DFT results

Hf2Ge (space group I4/mcm) by r²SCAN → lattice constant a 6.595 Å, unit-cell parameter c 5.268 Å [lab value: a = 6.595 Å (polycrystal, powder X-ray diffraction)]
SnSb2Te4, nanosheet by PBEsol → lattice constant a 4.290 Å, out-of-plane distance between the outermost atoms 10.99 Å
Th2SiGe (space group Pmc2_1, No. 26) by r²SCAN → lattice constant a 4.275 Å, b 5.944 Å, unit-cell parameter c 7.917 Å, crystal density 9.324 g/cm³, nearest-neighbor distance averaged over all atoms 2.937 Å, minimum distance between any two atoms 2.813 Å
WVS4 (space group P-6m2, No. 187), point defect Cl(S) (next to 3 V), 1 out of 16 by PBE+D3(BJ) → lattice constant a 3.144 Å, unit-cell parameter c 11.90 Å, average distance from the dopant site to its 3 nearest neighbors 2.427 Å, relative change in mean atomic volume 0.091 %
InGaAl2O6 (space group R3, No. 146), point defect Pb(Ga), 1 out of 4 by PBE → lattice constant a 5.108 Å, unit-cell parameter c 13.99 Å, average distance from the dopant site to its 6 nearest neighbors 2.325 Å, relative change in mean atomic volume 4.039 %
rhombohedral BaTiO3, point defect La(Ba), La doping level: 25% by PBEsol → lattice constant a 5.605 Å, unit-cell parameter c 6.865 Å, average distance from the dopant site to its 12 nearest neighbors 2.744 Å, relative change in mean atomic volume -3.117 %
NaLiTa2O6 (space group R3, No. 146), point defect Mg(Li), 1 out of 4 by PBEsol → lattice constant a 5.347 Å, unit-cell parameter c 13.76 Å, average distance from the dopant site to its 6 nearest neighbors 2.165 Å, relative change in mean atomic volume 0.239 %
Zr2Ta5C7 (space group C2/m, No. 12), point defect B(C) (site 3 of 4), 1 out of 21 by r²SCAN → lattice constant a 5.549 Å, b 3.202 Å, unit-cell parameter c 18.44 Å, average distance from the dopant site to its 6 nearest neighbors 2.253 Å, relative change in mean atomic volume 0.384 %
TiRuTe (space group F-43m) by r²SCAN → lattice constant a 6.106 Å, crystal density 8.069 g/cm³, nearest-neighbor distance averaged over all atoms 2.644 Å, minimum distance between any two atoms 2.644 Å
Si2CGe (space group Pmm2, No. 25), point defect O(C), 1 out of 8 by r²SCAN → lattice constant a 3.520 Å, b 3.571 Å, unit-cell parameter c 4.994 Å, average distance from the dopant site to its 4 nearest neighbors 2.345 Å, relative change in mean atomic volume 0.907 %
TaWSe4 (space group P-6m2), P substituting for Se (next to 3 W), under +0.5% of biaxial strain in the (0001) plane, 1 in 16 by PBE+D3(BJ) → lattice constant a 3.380 Å, unit-cell parameter c 12.24 Å, average distance from the dopant site to its 3 nearest neighbors 2.427 Å, relative change in mean atomic volume -2.112 %
RhB (space group P63/mmc), C substituting for B, 1 in 16 by PBEsol → lattice constant a 3.357 Å, unit-cell parameter c 4.080 Å, average distance from the dopant site to its 8 nearest neighbors 2.148 Å, relative change in mean atomic volume -0.060 %